Computed values

At the LDA level, Cs2SrV4O12 (P4/mmm, no. 123) (under 6 GPa pressure) shows a calculated band gap of 2.58 eV.

At the GGA-PBEsol level, ordered ZnSe0.5Te0.5 (P-4m2, no. 115) shows a calculated band gap of 0.91 eV. In experiments on ZnSe0.5Te0.5 (alloy, F-43m), the band gap is 2.3 eV.

According to HSE06@PBE, InGaO3 (R32, no. 155) has a calculated band gap of 2.90 eV. In experiments on InGaO3 (β-Ga2O3 type, C2/m), the band gap is 3.3 eV (approximate).

At the HSE level, Hf2ZrTiO8 (P-42m, no. 111) (ε_[110] = -3%, uniaxial) shows a calculated band gap of 5.02 eV.

According to HSE06@PBE, ordered In0.75Ga0.25P (Amm2, no. 38) (shear strain of +3.38% between the [100] and [010] directions) has a calculated band gap of 1.27 eV. As measured, In0.75Ga0.25P (P63mc) has a band gap of 1.6 eV (nanostructure, 10 K, photoluminescence assigned to band-to-band emission).

According to r²SCAN, Ge2BiSb3Te8 (C222, no. 21) has a calculated band gap of 0.00 eV.

According to HSE06@PBE, Li2TaNbO6 (C2, no. 5) (under biaxial strain of +2% in the (100) plane, other dimensions fixed) has a calculated band gap of 5.80 eV.

At the GLLB-SC level, Ba2ZrPbO6 (P4/mmm, no. 123) (+3% uniaxial deformation along [001], cell otherwise fixed) shows a calculated band gap of 1.03 eV.

At the PBE0@PBE level, SnZrSiO6 (P2, no. 3) shows a calculated band gap of 5.99 eV.

According to PBE0@PBE, ordered Ga0.25Al0.75N (P3m1, no. 156) (+1.5% biaxial strain parallel to (0001)) has a calculated band gap of 5.21 eV. As measured, Ga0.25Al0.75N (alloy, wurtzite, P63mc) has a band gap of 5.25 eV (film, 300 K, deep-UV photoluminescence).

According to r²SCAN, Y2O2Te (I4/mmm) has a calculated band gap of 1.43 eV.

According to revPBE, lead scandium niobate (Pb2ScNbO6) (P4/mmm, no. 123) (cell parameters taken from Ca2ScNbO6) has a calculated band gap of 1.35 eV. In experiments on unstrained Pb2ScNbO6 (alloy, Pm-3m), the band gap is 3.2 eV (optical absorption edge).

According to GGA-PBE, a freestanding sheet of lead sulfide (PbS) has a calculated band gap of 1.66 eV.

According to SCAN, nickeline (NiAs) (P63/mmc) has a calculated band gap of 0.00 eV. Experiment gives it a band gap of 0 eV (niccolite, metallic, no gap).

At the GGA-PBEsol level, ZrNb (Cmmm, no. 65) shows a calculated band gap of 0.00 eV.

According to HSE06+D3(BJ), InAlAsSb (Pmm2, no. 25) has a calculated band gap of 0.66 eV.

At the GGA-PBEsol level, LaYNb2O8 (C2) shows a calculated band gap of 3.54 eV.

At the LDA level, PtPb2 (I4/mcm, no. 140) shows a calculated band gap of 0.00 eV.

At the PW91 level, a freestanding sheet of GST124 (GeSb2Te4) shows a calculated band gap of 0.44 eV.

According to WC, MnCoPdNi (Pmm2) (+2% biaxial strain in the (010) plane, other dimensions held) has a calculated band gap of 0.00 eV.

According to HSE06@PBE, Cd2ZnSeTe2 (P3m1, no. 156) has a calculated band gap of 1.14 eV.

According to HSE06+D4, In2GaAlO6 (Cm, no. 8) (+3% biaxial strain parallel to (001)) has a calculated band gap of 2.73 eV.

According to GLLB-SC, GeSiN2O (Cm, no. 8) (+3% uniaxial deformation along [010], cell otherwise fixed) has a calculated band gap of 5.21 eV.

At the revPBE level, GaY3N4 (P-43m, no. 215) shows a calculated band gap of 0.48 eV.

According to LAK, Ge8SSe7 (Pm) (+3% biaxial strain in the (001) plane, other dimensions held) has a calculated band gap of 1.39 eV.

According to GGA-PBE, HfTi3O8 (P2) (+2.25% biaxial strain in the (001) plane, other dimensions held) has a calculated band gap of 2.53 eV.

According to GGA-PBEsol, rock salt boron nitride has a calculated band gap of 1.15 eV. As measured, BN (hexagonal, P63/mmc) has a band gap of 6.4 eV (approximate).

At the HSE level, CaZnO2 (P3m1) (-3% biaxial strain in the (11-20) plane) shows a calculated band gap of 3.26 eV.

According to GGA-PBE, HfZrNi2Al2 (Amm2, no. 38) has a calculated band gap of 0.00 eV.

At the GW (G0W0 from LDA) level, ordered In0.5Al0.5Sb (P-4m2, no. 115) (under 8 GPa pressure) shows a calculated band gap of 1.18 eV.

At the HSE level, Cu2ScAlO4 (P-3m1, no. 164) shows a calculated band gap of 3.27 eV.

At the HSE06@PBE level, yttrium orthoaluminate (YAlO3) (Pnma, no. 62) shows a calculated band gap of 7.66 eV.